Simulation summary

When ordered InP₀.₅As₀.₅ in I4̄2d (+2.4% biaxial strain in the (100) plane) is calculated with PBEsol, the volume is 27.3 Å³ per atom.
We ran PBE on Ti₃Nb₂N₅ in R3̄m (at 12 GPa) and found that its volume is 9.7 Å³ per atom.
Measurements on KCl (Fm-3m) find a volume of 31.15 Å³/atom (diffraction). We ran PBEsol on rock salt KCl and found that its volume is 30.5 Å³ per atom.
When Y2CoSb2 in P63/mmc is calculated with PBE, the volume is 24.3 Å³ per atom.
We ran PBE on YSc₂N₃ in Immm (at 4 GPa) and found that its volume is 12.4 Å³ per atom.
When MgCdZn₂Se₄ in Pm is calculated with PBEsol, the volume is 24.7 Å³ per atom.
Experimentally, unstrained LaMn2Si2 (I4/mmm) has a volume of 17.96 Å³/atom (diffraction). We ran PBEsol on LaMn2Si2 in I4/mmm (+3% biaxial strain in the (001) plane) and found that its volume is 17.0 Å³ per atom.
When ZrSi₃C₂Ge₂ in R3m (at 2.5 GPa) is calculated with PET-OMAD-S (machine-learned potential), the volume is 14.6 Å³ per atom.
When CoPdNi₂ in Pmm2 (+1.2% biaxial strain in the (010) plane) is calculated with PBEsol, the volume is 11.8 Å³ per atom.
When SiC (27-layer polytype, R3m) is measured, the volume is 10.34 Å³/atom (diffraction). We ran GFN1-xTB (tight binding) on SiC in Pmma (remark: doubtful: it relaxed to a cell whose proportions differ from the given one's by over 8%) and found that its volume is 11.6 Å³ per atom.
We ran SevenNet-l3i5 (machine-learned potential) on Na3AsSe4 in P-421c and found that its volume is 26.2 Å³ per atom.
Experiment gives unstrained GaSe (P-6m2) a volume of 24.14 Å³/atom (diffraction). When GaSe in P6₃/mmc (+3% biaxial strain in the (11-20) plane) is calculated with LDA, the volume is 20.5 Å³ per atom.
We ran MACE-MPA-0 (machine-learned potential) on CdCo₆Ge₆ in P6/mmm and found that its volume is 13.4 Å³ per atom.
When ZrPtS4 in P2/m is calculated with PET-OMAD-S+D3(BJ) (machine-learned potential), the volume is 18.3 Å³ per atom.
When Co₂NiGe₆ in P3̄m1 (at 12 GPa) is calculated with LDA, the volume is 13.4 Å³ per atom.
When PbGeSeS₃ in P1 is calculated with PBEsol, the volume is 26.7 Å³ per atom.
We ran revPBE on GaAlSb2 in P3m1 and found that its volume is 31.1 Å³ per atom.
We ran PET-MAD-S 1.6 (machine-learned potential) on TaVS₅ in I4mm and found that its volume is 31.6 Å³ per atom.
We ran PBE on W₂MoO₉ in Cmmm (+2% biaxial strain in the (001) plane) and found that its volume is 15.9 Å³ per atom.
In the lab, MgO (Fm-3m) shows a volume of 9.34 Å³/atom (diffraction). When MgO in Fm-3m is calculated with revPBE+D3(BJ), the volume is 9.2 Å³ per atom.
As measured, unstrained C (Fd-3m) has a volume of 5.67 Å³/atom (313 K, diffraction). When C in Fd3̄m (+1.2% biaxial strain in the (001) plane) is calculated with LCBOP (force field), the volume is 5.8 Å³ per atom.
Experimentally, AgAlO2 (P63/mmc) has a volume of 11.09 Å³/atom (diffraction). When AgAlO₂ in R3m is calculated with PET-OMat-S (machine-learned potential), the volume is 11.1 Å³ per atom.
We ran PBE on Sr₆SiGeO₂ in Imm2 and found that its volume is 26.2 Å³ per atom.
When GaAl3N4 in C2/m (+1% biaxial strain in the (001) plane) is calculated with SevenNet-0+D3(BJ) (machine-learned potential), the volume is 10.1 Å³ per atom.
When InSe in I4/mcm is calculated with r²SCAN, the volume is 28.3 Å³ per atom.
When RuNiAl₃ in I4mm (+2% biaxial strain in the (110) plane) is calculated with SevenNet-l3i5 (machine-learned potential), the volume is 13.7 Å³ per atom.
When Nb₂WCrN₄ in Amm2 is calculated with PBEsol, the volume is 9.9 Å³ per atom.
Measurements on Co (Fm-3m) find a volume of 11.13 Å³/atom (diffraction). When Co in Fm-3m is calculated with PBEsol, the volume is 10.5 Å³ per atom.
When CoNiCuAl₃ in Amm2 is calculated with PBEsol, the volume is 11.9 Å³ per atom.
Experimentally, K2NaCrF6 (Fm-3m) has a volume of 14.17 Å³/atom (293 K, diffraction). When K2NaCrF6 in Fm-3m is calculated with PET-OMat-S (machine-learned potential), the volume is 15.0 Å³ per atom.
When Ni₂AuSn in Pm3̄m is calculated with r²SCAN, the volume is 14.5 Å³ per atom.
Experiment gives LiGa (Fd-3m) a volume of 14.67 Å³/atom (diffraction). When NaTl-type LiGa is calculated with PET-OMAD-S (machine-learned potential), the volume is 14.6 Å³ per atom.